Relaxed structures from a DFT study of Cl on N's site in Si2CN4 (Aea2)

They can include metastable forms and reference structures, such as a clean host or a free molecule. Learned potentials proposed many of the starting structures, and made any amorphous part.

A periodic cell (C12ClN47Si24, charge +2), relaxed in r2SCAN with forces of up to 0.34 eV/Å left:
84
Lattice="10.9346 0 0 5.4673 -6.963 -7.2743 5.4673 6.963 -7.2743" pbc="T T T"
C 16.385 0.032 -14.359
C 10.747 -0.405 -13.612
Cl 10.849 0.859 -12.691
N 19.317 -1.204 -11.994
N 13.776 -1.113 -11.934
C 19.029 -0.034 -11.911
C 13.773 0.093 -11.929
N 13.724 1.302 -11.886
N 18.813 1.148 -11.808
Si 15.851 -2.738 -9.756
Si 16.959 2.822 -9.757
Si 7.706 -4.174 -9.733
Si 13.174 -4.124 -9.736
Si 10.44 -2.821 -9.743
Si 11.488 2.825 -9.725
Si 8.739 4.123 -9.731
Si 14.212 4.197 -9.707
C 10.943 0.002 -9.492
C 16.411 0.023 -9.454
N 11.127 1.194 -9.51
N 16.549 1.211 -9.512
N 10.749 -1.187 -9.449
N 16.275 -1.173 -9.32
N 11.659 -3.778 -8.988
N 17.111 -3.709 -8.988
N 8.933 -3.213 -8.99
N 14.372 -3.135 -8.978
N 7.53 3.152 -8.982
N 12.998 3.192 -8.989
N 10.264 3.793 -8.994
N 15.727 3.755 -8.992
Si 11.488 -4.142 -7.312
Si 6.151 -3.547 -7.346
Si 8.846 -2.77 -7.337
Si 14.17 -2.804 -7.305
Si 7.727 2.812 -7.31
Si 13.103 2.798 -7.316
Si 15.848 3.894 -7.325
Si 10.418 4.179 -7.32
N 8.29 -1.2 -7.126
C 8.232 0.009 -7.103
C 13.622 -0.019 -7.056
N 13.438 1.168 -7.082
N 10.803 5.797 -7.071
N 11.021 -5.73 -7.032
N 13.802 -1.21 -6.965
N 8.147 1.205 -7.023
N 16.206 5.633 -7.039
N 13.024 -3.848 -6.563
N 10.322 -3.099 -6.558
N 6.19 3.108 -6.553
N 11.617 3.2 -6.555
N 8.894 3.841 -6.57
N 7.586 -3.72 -6.545
N 15.729 -3.115 -6.533
N 14.362 3.703 -6.546
Si 13.128 -4.165 -4.875
Si 10.456 -2.726 -4.877
Si 6.036 2.812 -4.858
Si 11.45 2.872 -4.877
Si 14.203 4.111 -4.878
Si 8.731 4.215 -4.899
Si 7.761 -4.063 -4.844
Si 4.947 -2.791 -4.823
N 5.341 -1.192 -4.565
N 10.869 -1.118 -4.63
C 5.504 0.005 -4.588
C 10.933 0.085 -4.62
N 5.671 1.195 -4.555
N 10.993 1.288 -4.544
N 10.263 3.911 -4.151
N 6.19 -3.801 -4.149
N 11.636 -3.738 -4.136
N 3.449 -3.232 -4.129
N 8.915 -3.027 -4.128
N 7.543 3.219 -4.133
N 12.985 3.167 -4.12
N 4.806 3.802 -4.15
N 2.879 -1.214 -2.239
C 2.685 -0.027 -2.226
C 8.267 0.029 -2.163
N 8.106 1.22 -2.217
N 2.467 1.159 -2.143
N 8.445 -1.159 -2.029

A periodic cell (C12ClN47Si24, charge +1, atomic moments summing to 0.7 μB), relaxed in r2SCAN with forces of up to 0.21 eV/Å left:
84
Lattice="10.9346 0 0 5.4673 -6.963 -7.2743 5.4673 6.963 -7.2743" pbc="T T T"
C 16.379 -0.005 -14.317
C 11.362 -0.378 -13.792
N 13.762 -1.21 -11.902
N 19.318 -1.178 -11.883
C 13.672 -0.01 -11.896
C 19.132 0.014 -11.891
N 13.571 1.192 -11.837
N 18.952 1.206 -11.845
Si 15.822 -2.719 -9.756
Si 7.655 -4.113 -9.729
Si 13.142 -4.14 -9.708
Si 10.416 -2.831 -9.723
Si 11.45 2.801 -9.702
Si 16.943 2.864 -9.726
Si 8.728 4.182 -9.704
Si 14.178 4.16 -9.71
N 16.054 -1.081 -9.517
C 10.921 -0.01 -9.453
C 16.324 0.089 -9.495
N 10.737 -1.201 -9.444
N 11.099 1.181 -9.398
N 16.576 1.26 -9.403
N 11.632 -3.783 -8.958
N 17.119 -3.56 -8.979
N 8.913 -3.226 -8.968
N 14.355 -3.163 -8.957
N 7.506 3.219 -8.958
N 12.971 3.178 -8.968
N 10.239 3.793 -8.968
N 15.708 3.809 -8.954
Cl 15.992 -5.796 -7.538
Si 11.48 -4.16 -7.285
Si 6.006 -3.835 -7.325
Si 8.753 -2.858 -7.299
Si 14.156 -2.765 -7.29
Si 7.691 2.747 -7.312
Si 13.1 2.828 -7.291
Si 15.865 3.924 -7.266
Si 10.375 4.147 -7.29
C 8.221 -0.062 -7.115
N 8.165 1.14 -7.148
N 11.12 -5.781 -7.025
N 8.271 -1.266 -7.03
N 13.694 -1.175 -7.032
C 13.608 0.027 -7.049
N 13.518 1.226 -7.001
N 10.699 5.773 -6.997
N 5.485 5.528 -6.834
N 7.504 -3.841 -6.545
N 12.998 -3.792 -6.537
N 10.251 -3.195 -6.537
N 15.703 -3.026 -6.516
N 6.148 2.973 -6.538
N 11.6 3.191 -6.541
N 8.86 3.756 -6.549
N 14.341 3.778 -6.537
Si 13.128 -4.128 -4.856
Si 10.383 -2.796 -4.869
Si 11.448 2.835 -4.866
Si 8.708 4.136 -4.885
Si 14.201 4.155 -4.859
Si 7.664 -4.171 -4.843
Si 4.933 -2.8 -4.809
Si 6.002 2.76 -4.826
N 10.722 -1.165 -4.631
C 10.892 0.028 -4.636
N 11.054 1.222 -4.579
N 5.383 -1.221 -4.46
C 5.489 -0.023 -4.49
N 5.599 1.175 -4.439
N 6.128 -3.846 -4.122
N 11.616 -3.743 -4.118
N 3.406 -3.154 -4.106
N 8.867 -3.161 -4.115
N 7.519 3.157 -4.114
N 12.975 3.187 -4.128
N 4.792 3.786 -4.134
N 10.232 3.825 -4.133
N 2.924 -1.142 -2.173
C 2.65 0.031 -2.188
C 8.183 0.006 -2.201
N 8.062 1.205 -2.174
N 8.329 -1.188 -2.142
N 2.35 1.201 -2.135

A periodic cell (C12ClN47Si24), relaxed in r2SCAN with forces of up to 0.25 eV/Å left:
84
Lattice="10.9346 0 0 5.4673 -6.963 -7.2743 5.4673 6.963 -7.2743" pbc="T T T"
C 16.402 -0.006 -14.341
C 11.236 -0.702 -13.03
N 19.291 -1.225 -11.854
N 13.934 -1.142 -11.902
C 13.757 0.047 -11.893
C 19.116 -0.031 -11.883
N 13.615 1.243 -11.819
N 18.924 1.159 -11.846
Si 15.847 -2.711 -9.754
Si 7.663 -4.094 -9.721
Si 13.162 -4.118 -9.726
Si 10.43 -2.833 -9.734
Si 11.466 2.812 -9.721
Si 16.953 2.872 -9.707
Si 8.741 4.187 -9.716
Si 14.196 4.179 -9.696
N 10.766 -1.195 -9.512
N 15.995 -1.052 -9.534
C 10.935 -0.002 -9.511
C 16.319 0.103 -9.481
N 11.096 1.192 -9.434
N 16.619 1.263 -9.362
N 11.655 -3.766 -8.961
N 17.163 -3.492 -8.985
N 8.935 -3.208 -8.968
N 14.377 -3.17 -8.96
N 7.524 3.233 -8.957
N 12.985 3.178 -8.971
N 10.256 3.8 -8.975
N 15.732 3.838 -8.944
Cl 16.043 -5.759 -7.53
Si 5.971 -3.928 -7.352
Si 11.48 -4.153 -7.294
Si 8.747 -2.846 -7.297
Si 14.17 -2.797 -7.288
Si 7.714 2.769 -7.311
Si 13.116 2.803 -7.297
Si 10.402 4.146 -7.297
Si 15.886 3.973 -7.246
N 11.071 -5.772 -7.06
N 13.641 -1.215 -7.056
C 8.276 -0.03 -7.114
C 13.585 -0.012 -7.075
N 8.241 1.174 -7.148
N 8.318 -1.234 -7.027
N 13.518 1.19 -7.031
N 10.796 5.761 -7.015
N 7.496 -3.808 -6.555
N 6.164 2.958 -6.56
N 8.879 3.795 -6.551
N 5.462 5.488 -6.595
N 13.001 -3.826 -6.535
N 10.256 -3.189 -6.536
N 15.719 -2.999 -6.53
N 11.608 3.164 -6.548
N 14.349 3.741 -6.54
Si 13.134 -4.169 -4.853
Si 7.673 -4.136 -4.862
Si 10.4 -2.804 -4.864
Si 11.46 2.822 -4.866
Si 14.208 4.116 -4.865
Si 8.747 4.184 -4.885
Si 4.926 -2.796 -4.833
Si 6.036 2.766 -4.848
N 10.799 -1.184 -4.619
C 10.924 0.014 -4.629
N 11.047 1.212 -4.581
C 5.509 -0.023 -4.493
N 5.756 1.154 -4.474
N 5.269 -1.2 -4.432
N 6.146 -3.8 -4.129
N 11.617 -3.773 -4.113
N 3.413 -3.191 -4.109
N 8.875 -3.122 -4.111
N 7.528 3.236 -4.122
N 12.988 3.151 -4.133
N 4.787 3.723 -4.126
N 10.26 3.821 -4.134
N 8.015 1.204 -2.273
N 2.933 -1.135 -2.209
C 2.672 0.043 -2.196
C 8.187 0.017 -2.215
N 8.351 -1.174 -2.099
N 2.399 1.218 -2.13

A periodic cell (C24ClN95Si48, charge +2), relaxed in r2SCAN with forces of up to 0.20 eV/Å left:
168
Lattice="0 -13.9259 0 0 0 -14.5487 10.9346 -6.963 -7.2743" pbc="T T T"
N 10.703 -8.302 -21.588
N 10.218 -17.086 -21.035
C 10.725 -7.387 -20.874
Cl 10.834 -20.063 -19.93
Si 7.616 -18.118 -19.374
Si 8.713 -9.848 -19.402
Si 10.376 -16.733 -19.327
N 8.359 -8.196 -19.271
C 8.073 -7.027 -19.171
N 10.752 -15.121 -19.094
N 7.869 -5.845 -19.062
N 10.246 -10.144 -18.669
N 8.885 -17.196 -18.636
N 7.503 -10.782 -18.639
Si 8.709 -16.782 -16.961
Si 7.672 -11.137 -16.96
Si 4.964 -9.771 -16.983
Si 10.399 -9.785 -16.98
Si 5.968 -4.14 -16.96
N 8.331 -15.152 -16.772
C 8.183 -13.956 -16.753
N 10.741 -8.145 -16.756
N 8.035 -12.76 -16.685
N 5.32 -8.154 -16.674
C 5.438 -6.953 -16.719
N 5.548 -5.754 -16.699
N 7.495 -17.745 -16.216
N 10.24 -17.109 -16.229
N 6.161 -10.75 -16.221
N 8.893 -10.156 -16.235
N 3.448 -10.147 -16.224
N 4.771 -3.144 -16.22
Si 0.658 -10.506 -14.584
Si 8.74 -9.782 -14.556
Si 3.366 -9.715 -14.572
Si 2.249 -4.12 -14.557
Si 7.651 -18.081 -14.535
Si 4.937 -16.7 -14.549
Si 10.392 -16.731 -14.549
Si 6.02 -11.091 -14.541
N 5.308 -15.082 -14.274
N 10.759 -15.107 -14.3
C 5.456 -13.887 -14.295
C 10.929 -13.913 -14.326
N 8.346 -8.16 -14.313
N 2.854 -8.13 -14.343
C 8.175 -6.968 -14.3
C 2.778 -6.924 -14.344
N 2.677 -5.728 -14.286
N 5.588 -12.691 -14.249
N 8.001 -5.776 -14.229
N 6.139 -17.682 -13.797
N 8.875 -17.103 -13.808
N 7.535 -10.76 -13.799
N 2.091 -10.646 -13.775
N 4.827 -10.081 -13.787
N 10.258 -10.122 -13.811
N 0.71 -3.845 -13.793
N 3.41 -3.108 -13.796
Si 8.715 -16.74 -12.139
Si 7.67 -11.109 -12.121
Si 2.269 -11.018 -12.079
Si 10.407 -9.771 -12.135
Si 4.977 -9.707 -12.108
Si 0.558 -4.149 -12.095
Si 5.977 -4.093 -12.12
Si 3.275 -2.751 -12.118
N 8.362 -15.117 -11.853
N 2.877 -15.035 -11.88
C 8.19 -13.924 -11.869
C 2.836 -13.831 -11.903
N 2.746 -12.625 -11.9
N 5.397 -8.1 -11.855
C 5.471 -6.896 -11.868
N 8.02 -12.731 -11.815
N 10.787 -8.153 -11.837
C 0.011 -6.966 -11.843
N 0.212 -5.78 -11.823
N 5.541 -5.694 -11.819
N 7.506 -17.71 -11.377
N 10.237 -17.099 -11.386
N 0.7 -10.759 -11.381
N 6.153 -10.723 -11.376
N 8.89 -10.134 -11.384
N 3.438 -10.009 -11.359
N 2.056 -3.719 -11.374
N 4.786 -3.091 -11.37
Si 7.644 -18.104 -9.712
Si 4.951 -16.702 -9.684
Si 10.333 -16.718 -9.735
Si 0.548 -11.095 -9.674
Si 5.976 -11.084 -9.705
Si 8.727 -9.805 -9.712
Si 3.276 -9.704 -9.664
Si 2.222 -4.089 -9.695
C 0.006 -13.922 -9.475
N 0.203 -12.731 -9.463
N 2.615 -5.708 -9.462
N 5.372 -15.097 -9.383
C 5.47 -13.896 -9.439
N 5.568 -12.695 -9.429
N 8.463 -8.173 -9.367
C 8.223 -6.992 -9.445
C 2.756 -6.902 -9.431
N 8.007 -5.806 -9.443
N 10.677 -15.123 -9.341
N 2.896 -8.098 -9.343
N 7.499 -10.751 -8.956
N 2.057 -10.706 -8.951
N 10.237 -10.254 -8.974
N 0.696 -3.763 -8.96
N 6.146 -17.716 -8.949
N 8.871 -17.151 -8.939
N 4.789 -10.092 -8.94
N 3.427 -3.113 -8.949
Si 8.663 -16.778 -7.277
Si 7.609 -11.162 -7.296
Si 2.203 -11.082 -7.27
Si 10.357 -10.059 -7.313
Si 4.933 -9.77 -7.257
Si 5.971 -4.161 -7.277
Si 0.539 -4.134 -7.284
Si 3.272 -2.782 -7.267
C 8.138 -13.981 -7.05
N 7.973 -12.791 -7.073
N 8.311 -15.172 -6.964
N 2.903 -15.091 -6.967
C 2.741 -13.898 -7.023
N 2.576 -12.704 -7.018
C 5.45 -6.969 -7.013
N 0.164 -5.757 -7.022
N 5.56 -5.769 -7.016
N 5.349 -8.168 -6.941
N 7.512 -17.792 -6.514
N 6.133 -10.771 -6.52
N 0.682 -10.732 -6.526
N 8.877 -10.261 -6.525
N 3.414 -10.114 -6.517
N 2.057 -3.772 -6.543
N 4.79 -3.159 -6.523
Si 0.53 -11.109 -4.856
Si 2.214 -4.136 -4.872
Si 4.927 -16.729 -4.847
Si 5.98 -11.117 -4.841
Si 3.26 -9.759 -4.842
N 5.308 -15.114 -4.569
C 0.002 -13.921 -4.596
C 5.446 -13.919 -4.591
N 0.154 -12.724 -4.559
C 2.735 -6.951 -4.604
N 2.603 -5.754 -4.599
N 5.583 -12.723 -4.545
N 2.864 -8.15 -4.539
N 6.13 -17.701 -4.085
N 2.047 -10.749 -4.093
N 4.784 -10.117 -4.105
N 0.693 -3.788 -4.125
N 3.411 -3.156 -4.105
Si 0.572 -4.178 -2.47
Si 2.228 -11.104 -2.429
Si 3.265 -2.793 -2.435
N 2.877 -15.096 -2.165
C 2.68 -13.911 -2.155
C 0.005 -6.984 -2.176
N 0.277 -5.815 -2.201
N 2.457 -12.726 -2.06
N 0.693 -10.656 -1.676
N 2.049 -3.761 -1.676

A periodic cell (C24ClN95Si48), relaxed in r2SCAN:
168
Lattice="0 -13.9259 0 0 0 -14.5487 10.9346 -6.963 -7.2743" pbc="T T T"
N 10.257 -16.813 -21.066
Si 7.654 -18.048 -19.385
Si 10.383 -16.684 -19.353
Si 8.763 -9.746 -19.393
N 8.425 -8.118 -19.132
C 8.196 -6.934 -19.138
N 7.964 -5.755 -19.083
N 10.759 -15.115 -18.876
C 10.93 -13.926 -18.932
N 7.524 -10.706 -18.657
N 10.277 -10.129 -18.66
N 6.147 -17.673 -18.634
N 8.871 -17.093 -18.633
Si 8.711 -16.738 -16.956
Si 7.676 -11.095 -16.984
Si 4.927 -9.786 -16.962
Si 10.419 -9.778 -16.974
Si 5.984 -4.141 -16.967
N 8.315 -15.119 -16.68
C 8.181 -13.922 -16.738
N 8.042 -12.724 -16.737
N 5.273 -8.157 -16.679
N 10.784 -8.155 -16.699
C 5.444 -6.963 -16.732
C 10.93 -6.959 -16.729
N 5.611 -5.77 -16.725
N 7.499 -17.718 -16.215
N 10.23 -17.097 -16.217
N 6.161 -10.746 -16.225
N 3.417 -10.175 -16.215
N 8.901 -10.143 -16.229
N 4.766 -3.185 -16.203
Si 6.004 -11.125 -14.551
Si 8.735 -9.786 -14.551
Si 7.655 -18.078 -14.541
Si 4.916 -16.757 -14.526
Si 10.387 -16.74 -14.543
Si 0.445 -10.941 -14.532
Si 3.245 -9.843 -14.538
Si 2.237 -4.226 -14.538
N 2.758 -5.82 -14.354
N 10.758 -15.115 -14.275
C 1.311 -14.751 -14.273
C 5.467 -13.946 -14.305
C 10.93 -13.923 -14.306
N 5.665 -12.757 -14.302
N 8.363 -8.162 -14.284
C 2.791 -7.025 -14.33
C 8.202 -6.968 -14.31
N 8.042 -5.774 -14.275
N 0.351 -1.511 -14.332
N 5.285 -15.136 -14.249
N 2.835 -8.228 -14.249
N 6.141 -17.727 -13.786
N 8.871 -17.102 -13.798
N 1.999 -10.807 -13.803
N 7.514 -10.748 -13.796
N 4.759 -10.194 -13.793
N 10.249 -10.143 -13.797
N 0.677 -4.056 -13.787
N 3.397 -3.194 -13.775
Si 8.718 -16.746 -12.124
Si 2.164 -11.143 -12.117
Si 7.667 -11.105 -12.117
Si 4.917 -9.806 -12.124
Si 10.403 -9.779 -12.123
Si 0.547 -4.202 -12.076
Si 6 -4.162 -12.107
Si 3.272 -2.824 -12.099
N 8.352 -15.119 -11.855
C 8.2 -13.924 -11.881
N 5.283 -8.175 -11.882
N 10.783 -8.158 -11.858
C 5.462 -6.983 -11.892
C 2.741 -13.945 -11.827
N 2.535 -12.758 -11.819
N 8.052 -12.728 -11.846
N 5.643 -5.792 -11.846
N 2.955 -15.129 -11.748
N 0.167 -5.773 -11.616
N 7.512 -17.712 -11.361
N 10.233 -17.109 -11.377
N 0.651 -10.754 -11.382
N 6.148 -10.755 -11.37
N 3.397 -10.168 -11.384
N 8.886 -10.13 -11.37
N 2.058 -3.796 -11.359
N 4.784 -3.201 -11.358
Si 7.669 -18.064 -9.682
Si 4.944 -16.738 -9.691
Si 10.38 -16.736 -9.709
Si 0.507 -11.103 -9.699
Si 5.994 -11.094 -9.69
Si 3.247 -9.785 -9.712
Si 8.75 -9.771 -9.691
Si 2.217 -4.144 -9.68
N 10.739 -15.116 -9.456
C 5.486 -13.917 -9.451
N 2.881 -8.157 -9.457
C 2.742 -6.959 -9.457
N 5.321 -15.11 -9.442
N 0.14 -12.726 -9.42
N 5.658 -12.723 -9.398
N 8.485 -8.133 -9.395
C 8.251 -6.95 -9.448
N 2.608 -5.762 -9.396
N 8.02 -5.769 -9.442
N 2.025 -10.739 -8.953
N 4.759 -10.14 -8.951
N 6.162 -17.695 -8.93
N 8.882 -17.089 -8.93
N 7.501 -10.694 -8.944
N 10.244 -10.219 -8.947
N 0.695 -3.785 -8.944
N 3.427 -3.161 -8.943
Si 8.697 -16.648 -7.268
Si 2.191 -11.096 -7.276
Si 7.67 -11.039 -7.27
Si 10.464 -9.978 -7.272
Si 4.918 -9.754 -7.28
Si 0.539 -4.143 -7.27
Si 6.011 -4.119 -7.255
Si 3.269 -2.801 -7.27
N 8.172 -15.055 -7.087
C 8.134 -13.851 -7.064
N 2.879 -15.108 -7.001
C 2.725 -13.913 -7.035
N 2.57 -12.718 -7.009
N 8.086 -12.648 -6.984
N 5.266 -8.122 -7.03
C 5.457 -6.932 -7.033
N 0.167 -5.767 -7.002
N 5.648 -5.744 -6.976
Cl 10.4 -19.661 -6.944
N 7.528 -17.673 -6.508
N 0.675 -10.742 -6.524
N 6.161 -10.686 -6.52
N 3.412 -10.133 -6.522
N 8.921 -10.082 -6.531
N 2.055 -3.777 -6.525
N 4.784 -3.152 -6.517
Si 6.007 -11.075 -4.851
Si 2.211 -4.143 -4.854
Si 4.928 -16.718 -4.84
Si 0.524 -11.106 -4.849
Si 3.258 -9.781 -4.842
N 5.281 -15.088 -4.582
C 5.467 -13.898 -4.622
N 0.15 -12.73 -4.584
N 5.654 -12.706 -4.61
N 2.879 -8.159 -4.569
C 2.728 -6.964 -4.611
N 2.576 -5.769 -4.593
C -0.001 0.001 -4.613
N 2.035 -10.745 -4.093
N 4.776 -10.132 -4.093
N 0.694 -3.783 -4.106
N 3.423 -3.185 -4.092
Si 2.178 -11.112 -2.416
Si 0.556 -4.163 -2.439
Si 3.26 -2.82 -2.416
N 2.909 -15.114 -2.224
C 2.707 -13.928 -2.213
N 2.506 -12.741 -2.16
C 0.013 -6.97 -2.214
N 0.225 -5.788 -2.184
N 0.675 -10.7 -1.664
N 2.046 -3.788 -1.652

A periodic cell (C24ClN95Si48, charge +1, atomic moments summing to 0.7 μB), relaxed in r2SCAN with forces of up to 0.11 eV/Å left:
168
Lattice="0 -13.9259 0 0 0 -14.5487 10.9346 -6.963 -7.2743" pbc="T T T"
Cl 10.523 -19.644 -21.232
N 10.224 -16.907 -21.057
Si 7.646 -18.047 -19.38
Si 8.744 -9.761 -19.396
Si 10.372 -16.679 -19.335
N 8.386 -8.127 -19.183
C 8.186 -6.939 -19.163
N 8.009 -5.749 -19.105
N 10.744 -15.084 -18.994
C 10.912 -13.893 -19.025
N 7.519 -10.717 -18.654
N 10.266 -10.097 -18.657
N 8.863 -17.084 -18.63
Si 7.676 -11.098 -16.979
Si 4.936 -9.785 -16.972
Si 10.41 -9.761 -16.966
Si 5.985 -4.148 -16.968
Si 8.702 -16.735 -16.946
C 10.925 -20.87 -16.734
N 8.305 -15.119 -16.673
C 8.179 -13.921 -16.73
N 8.051 -12.723 -16.731
N 5.277 -8.161 -16.676
N 10.774 -8.139 -16.69
C 5.449 -6.968 -16.732
N 5.617 -5.776 -16.727
N 7.498 -17.726 -16.214
N 10.228 -17.085 -16.218
N 6.159 -10.748 -16.228
N 3.422 -10.167 -16.219
N 8.893 -10.132 -16.228
N 4.77 -3.187 -16.212
Si 6.012 -11.122 -14.554
Si 3.297 -9.79 -14.552
Si 2.24 -4.181 -14.551
Si 7.655 -18.084 -14.538
Si 4.929 -16.749 -14.539
Si 10.384 -16.737 -14.538
C 0.678 -14.325 -14.496
Si 0.536 -10.821 -14.541
Si 8.734 -9.785 -14.547
N 0.087 -1.415 -14.459
N 5.303 -15.129 -14.264
N 10.755 -15.116 -14.26
C 5.471 -13.937 -14.31
C 10.929 -13.924 -14.305
N 5.635 -12.743 -14.294
N 2.876 -8.184 -14.276
N 8.348 -8.167 -14.267
C 2.791 -6.983 -14.328
C 8.192 -6.973 -14.298
N 2.704 -5.783 -14.321
N 8.035 -5.778 -14.266
N 6.138 -17.727 -13.791
N 8.868 -17.104 -13.795
N 7.522 -10.766 -13.802
N 2.039 -10.731 -13.79
N 4.787 -10.162 -13.796
N 10.251 -10.14 -13.803
N 0.699 -3.933 -13.781
N 3.405 -3.168 -13.789
Si 8.711 -16.754 -12.121
Si 2.184 -11.091 -12.101
Si 7.666 -11.119 -12.123
Si 4.935 -9.788 -12.122
Si 10.407 -9.79 -12.129
Si 0.543 -4.151 -12.077
Si 5.986 -4.153 -12.114
Si 3.271 -2.806 -12.114
N 2.888 -15.106 -11.852
C 2.71 -13.915 -11.889
C 8.196 -13.935 -11.867
N 2.513 -12.725 -11.88
N 5.303 -8.163 -11.866
C 5.453 -6.967 -11.879
N 8.355 -15.13 -11.831
N 8.041 -12.74 -11.836
N 10.798 -8.174 -11.839
N 5.601 -5.772 -11.831
N 0.141 -5.74 -11.708
N 7.503 -17.728 -11.365
N 10.23 -17.125 -11.379
N 6.148 -10.755 -11.374
N 0.663 -10.718 -11.375
N 3.414 -10.141 -11.373
N 8.885 -10.142 -11.383
N 2.059 -3.774 -11.365
N 4.783 -3.165 -11.368
Si 7.655 -18.092 -9.692
Si 10.364 -16.753 -9.72
Si 4.941 -16.729 -9.693
Si 0.511 -11.086 -9.691
Si 5.983 -11.093 -9.696
Si 3.25 -9.765 -9.698
Si 8.741 -9.798 -9.708
Si 2.215 -4.129 -9.686
C 2.74 -6.944 -9.458
N 10.745 -15.151 -9.406
N 5.322 -15.106 -9.437
C 5.478 -13.911 -9.448
N 0.141 -12.711 -9.449
N 5.638 -12.717 -9.396
N 8.51 -8.154 -9.389
N 2.878 -8.141 -9.447
C 8.255 -6.975 -9.444
N 8.023 -5.793 -9.426
N 2.604 -5.747 -9.411
N 2.029 -10.73 -8.95
N 10.232 -10.279 -8.966
N 0.691 -3.776 -8.953
N 6.151 -17.707 -8.938
N 8.874 -17.121 -8.935
N 7.49 -10.703 -8.949
N 4.76 -10.129 -8.949
N 3.425 -3.15 -8.945
Si 8.668 -16.678 -7.286
Si 2.189 -11.096 -7.274
Si 7.64 -11.065 -7.28
Si 10.414 -10.017 -7.303
Si 4.914 -9.758 -7.275
Si 0.536 -4.144 -7.278
Si 5.994 -4.131 -7.26
Si 3.266 -2.797 -7.27
N 8.215 -15.077 -7.079
C 8.137 -13.875 -7.072
N 2.884 -15.105 -6.991
C 2.727 -13.911 -7.032
N 2.572 -12.716 -7.012
N 8.06 -12.675 -7.006
N 5.271 -8.131 -7.016
C 5.453 -6.941 -7.023
N 0.169 -5.768 -7.014
N 5.641 -5.751 -6.968
N 7.518 -17.693 -6.51
N 0.671 -10.749 -6.524
N 6.145 -10.707 -6.52
N 3.406 -10.127 -6.521
N 8.902 -10.129 -6.531
N 2.053 -3.779 -6.535
N 4.782 -3.154 -6.52
Si 0.524 -11.121 -4.853
Si 2.216 -4.146 -4.865
Si 4.926 -16.721 -4.842
Si 5.999 -11.086 -4.848
Si 3.253 -9.778 -4.842
N 5.3 -15.099 -4.569
C 5.47 -13.907 -4.615
N 0.162 -12.745 -4.574
N 5.646 -12.715 -4.605
N 2.874 -8.159 -4.556
C 2.741 -6.962 -4.611
N 2.611 -5.764 -4.601
C 0.01 -0.015 -4.604
N 6.138 -17.691 -4.09
N 2.035 -10.753 -4.09
N 4.772 -10.135 -4.098
N 0.692 -3.809 -4.119
N 3.412 -3.165 -4.099
Si 0.566 -4.197 -2.458
Si 2.197 -11.118 -2.42
Si 3.265 -2.821 -2.422
N 2.908 -15.118 -2.158
C 2.716 -13.931 -2.179
C 0.036 -7.006 -2.197
N 0.275 -5.829 -2.189
N 2.505 -12.744 -2.124
N 0.671 -10.728 -1.666
N 2.043 -3.782 -1.667
